r2SCAN gives AgFe8 (I4/mmm) (ferromagnetic order) a lattice constant a of 8.678 Å, a lattice constant c of 2.980 Å, a density of 8.206 g/cm³ and a mean distance to the nearest neighbour of 2.456 Å.
GLLB-SC predicts that SiO2 (P1) (-1% uniaxial strain along [100]) (remark: doubtful) has a hole mass (harmonic mean over directions) of 5.648 m_e.
PET-OMat-S (machine-learned potential) gives Ba2NiPdO6 (R3) a volume of 15.3 Å³/atom.
MACE-MPA-0 (machine-learned potential) predicts that LiBaOH (P4/nmm) has a shear modulus (Hill average) of 26.31 GPa, a Young's modulus (Hill average) of 67.46 GPa, an elastic constant C11 of 82.26 GPa, an elastic constant C12 of 48.34 GPa, an elastic constant C13 of 21.72 GPa and an elastic constant C33 of 115.9 GPa.
GFN1-xTB (tight binding) gives W2Se (C2/m) a density of states within about 0.4 eV of the Fermi level of 0.551 states/eV per atom.
PET-OMat-S (machine-learned potential) gives ZrSi5Ge6 (C222) a volume of 23.4 Å³/atom.
MACE-MPA-0 (machine-learned potential) gives HfCo2NiO6 (R3) (+0.8% equibiaxial strain in (0001)) a volume of 10.6 Å³/atom.
GFN1-xTB (tight binding) gives rock-salt InP (Fm-3m) (at 1 GPa) a shear modulus (Hill average) of 51.78 GPa, a Young's modulus (Hill average) of 133.4 GPa, an elastic constant C11 of 277.9 GPa, an elastic constant C12 of 18.59 GPa, an elastic constant C44 of 24.89 GPa and a Poisson's ratio (Hill average) of 0.288. Measurements on InP (F-43m) at ambient pressure find a shear modulus of 34.3 GPa (isotropic average of measured elastic constants) and a Young's modulus of 89 GPa. Measurements on InP (zincblende, F-43m) find a Poisson's ratio of 0.37 (single crystal, 300 K, stress and strain within (111) plane, derived from measured elastic constants, ultrasound velocity).
PBEsol gives ordered NiGe0.5Si0.5 (P4/nmm) (-3% equibiaxial strain in (001)) a lattice constant c of 9.774 Å, a density of 7.779 g/cm³, a mean distance to the nearest neighbour of 2.349 Å, a shortest distance from Ge to its first shell of neighbours of 2.382 Å, a longest distance from Ge to its first shell of neighbours of 2.760 Å and a strain normal to the (001) plane of 2.500 %.
r²SCAN0 predicts that WHgO4 (C2/c) has a calculated band gap of 4.60 eV.
PBEsol gives AlIn2As3 (I4/mmm) a lowest optical phonon at the zone centre (negative if imaginary) of 27.91 cm⁻¹.
r²SCAN+rVV10 gives GeAs2Te4 (R-3m) (uniaxially strained by +1% along [11-20]) an energy relative to the unstrained cell of 0.668 meV/atom and a uniaxial stress, positive in tension of 0.775 GPa.